Task: estimate the SevenNet-l3i5 (machine-learned potential) result for Ti5VFe6 (space group Immm).
Answer: V/N 12.8 Å³/atom

Task: estimate the TASK result for Ge3SnS2Se2 (space group Pmm2) (remark: doubtful: the gap is so narrow that the bands may be inverted).
Answer: CBM effective mass 0.16 m₀

Task: estimate the PBEsol result for Mn2Ru5RhGa4 (space group Cm) (+3% biaxial strain in the (010) plane, other dimensions held) (remark: not the ground state).
Answer: nearest-neighbor distance averaged over all atoms 2.583 angstrom, shortest bond length from Ru to its first coordination sphere 2.561 angstrom and distance from ruthenium to the furthest atom in its first coordination sphere 3.097 angstrom

Task: estimate the LDA result for AgScInAl (space group Pmmm).
Answer: N(E) within ~0.2 eV of EF 0.544 states/eV per atom and mean magnitude of the group velocity on the Fermi surface 6.004 10⁵ m/s

Q: What does r2SCAN give for TiTaFeCo (space group F4̄3m)?
A: The formation enthalpy is -0.23 eV atom⁻¹.

Q: What does vdW-DF3-opt1 give for Nb3Mo3PbGe (space group R3)?
A: The N(E) within ~0.2 eV of EF is 0.453 states/eV per atom.

Q: What does PBEsol give for Rb₂AgHoF₆ (space group I4/m)?
A: The V/N is 18.1 Å³/atom.

Task: estimate the AM05 result for TaCu (space group P21/m).
Answer: N(E) within ~0.2 eV of EF 0.686 states/eV per atom and mean magnitude of the group velocity on the Fermi surface 3.650 10⁵ m/s

Q: What does HISS give for LaIr₂Zn₂ (space group I4/mmm)?
A: The V/N is 18.6 Å³/atom.

Q: What does PBEsol give for Co3Pt3Cu (space group Cm) (remark: without LO-TO splitting)?
A: The top zone-centre optical mode is 248 1/cm.

Q: What does HSE06 give for Cu₅Co₂Ni₅ (space group C2/m)?
A: The N(E) within ~0.4 eV of EF is 0.263 states/eV per atom, the spin polarization near the Fermi level is -15.61 % and the largest local magnetic moment (spin contribution) is 2.195 μB.

Q: What does LDA give for Ba₂SrIrSe₆ (space group Fm3̄m)?
A: The N(E) within ~0.2 eV of EF is 1.341 states/eV per atom.

Task: estimate the HSE06 result for Hf2RuPdP2 (space group I-42d).
Answer: D_calc 9.983 g/cm³, nearest-neighbor distance averaged over all atoms 2.543 angstrom, lattice parameter a 5.947 angstrom, cell parameter along the c axis 11.79 angstrom and mean distance d_avg of the 10 nearest atoms from the P site 2.806 angstrom

Q: What does SG4 give for VB (space group I4₁/amd) (at 10 GPa)?
A: The V/N is 8.6 Å³/atom.
When VB (Cmcm) at ambient pressure is measured, the volume is 9.16 Å³/atom (295 K, diffraction).

Q: What does PET-MAD-S 1.6 (machine-learned potential) give for RuZn₇ (space group Fm3̄m) (+2% uniaxial strain along [001])?
A: The energy relative to the unstrained structure is 1.400 meV atom⁻¹ and the σ (uniaxial, tension positive) is 1.577 GPa.

Task: estimate the rVV10 result for MgCo₄In₃ (space group P4/mmm).
Answer: incompressibility 126 GPa